First-principles data

crystal	symmetry	experimental value	method	result
hexagonal RhPtZn₄Ge₂ (rhodium platinum zinc germanide)	P6̄m2, no. 187	-	r2SCAN	Ge 4s PDOS per atom integrated over occupied states 1.6; normalized first moment of the occupied Ge 4s projected density of states about EF -9.49 eV; Ge 4p PDOS per atom integrated over occupied states 3.3; normalized first moment of the occupied Ge 4p projected density of states about EF -4.25 eV
triclinic C₂₂H₁₄O₃	P1̄, no. 2	-	r²SCAN+rVV10	effective electron mass at 22° to the b* axis 5.1 m₀; electron effective mass at 5° from the c axis 16 m₀
orthorhombic BaPt₅Sn₃ intermetallic	Cmcm, no. 63	-	r2SCAN	calculated bandgap energy 0.00 eV
monoclinic IrSe₂F	C2/m, no. 12	-	r2SCAN	Ir 5d PDOS per atom integrated over occupied states 7.5; DOS-weighted average of E − E_VBM over occupied Ir 5d states -2.89 eV; Se 4p PDOS per atom integrated over occupied states 3.9; DOS-weighted average of E − E_VBM over occupied Se 4p states -3.86 eV; F 2p PDOS per atom integrated over occupied states 5.6; DOS-weighted average of E − E_VBM over occupied F 2p states -5.55 eV
orthorhombic Cm₂PN₄	Pnma, no. 62	-	r2SCAN	average volume per atom 12.8 Å³/atom
Ra2Ni(OH)6	P21/c	-	r²SCAN+U	formation energy relative to the convex hull 0.0 meV atom⁻¹; mass per unit volume 6.24 g/cm3; energy of formation including the spin-orbit interaction -1.682 eV atom⁻¹
tetragonal Pd₅PbP (palladium lead phosphide)	P4/mmm, no. 123	-	r2SCAN	ε′(633 nm) -5.6; absorptive part ε2 of the complex permittivity for 633 nm light 27
triclinic NaSn(BF₄)F₂	P1, no. 1	-	r2SCAN	formation energy relative to the convex hull 48 meV atom⁻¹; cohesive energy of the solid 4.63 eV atom⁻¹; mass per unit volume 3.60 g/cm3; energy of formation including the spin-orbit interaction -2.869 eV atom⁻¹
orthorhombic Tb₂Ru₃Ge₅ (terbium ruthenium germanide)	Ibam, no. 72	-	r2SCAN	imaginary dielectric function ε2 (interband only) at 0.5 eV 29; imaginary dielectric function ε2 (interband only) at 0.75 eV 33; imaginary dielectric function ε2 (interband only) at 1 eV 26; imaginary dielectric function ε2 (interband only) at 1.25 eV 19; imaginary dielectric function ε2 (interband only) at 1.5 eV 19; imaginary dielectric function ε2 (interband only) at 2 eV 15
tetragonal La₂NiZn₇ intermetallic	P4̄m2, no. 115	-	r2SCAN	imaginary dielectric function ε2 (interband only) at 3 eV 8.4; imaginary dielectric function ε2 (interband only) at 5 eV 7.0
monoclinic Li₃GaH₆ (lithium gallium hydride)	P2₁/c, no. 14	-	r2SCAN	formation energy relative to the convex hull 85 meV atom⁻¹; cohesive energy of the solid 2.36 eV atom⁻¹; mass per unit volume 1.94 g/cm3
tetragonal Ba₂EuO₄ (barium europium oxide)	I4/mmm, no. 139	-	r2SCAN	imaginary dielectric function ε2 (interband only) at 3 eV 0.42; imaginary dielectric function ε2 (interband only) at 5 eV 0.38
Sc2IrPd	Fm-3m	-	r2SCAN	minimum Sc–Ir interatomic distance 2.81 angstrom; minimum Sc–Pd interatomic distance 2.81 angstrom
tetragonal manganese gallium selenide	I4̄, no. 82	-	r2SCAN	EFG Vzz (Mn) 1.35 ×10²¹ V/m²; EFG asymmetry parameter η at the Mn site 0.01; magnitude of e²qQ/h at the Mn site 10.8 MHz; highest Mn NQR frequency 3.24 MHz; EFG Vzz (Se) -21.1 ×10²¹ V/m²; EFG asymmetry parameter η at the Se site 0.70
monoclinic KTlZrS₃ (potassium thallium zirconium sulfide)	P2₁/m, no. 11	-	r²SCAN+rVV10	conduction-band effective mass 1.10 m₀
Mn2GeO4	Pbam	Mn2GeO4 (olivine, Pnma): bulk modulus 123 GPa (powder, 300 K, high-pressure synchrotron x-ray diffraction)	r²SCAN+U	compression modulus 183 GPa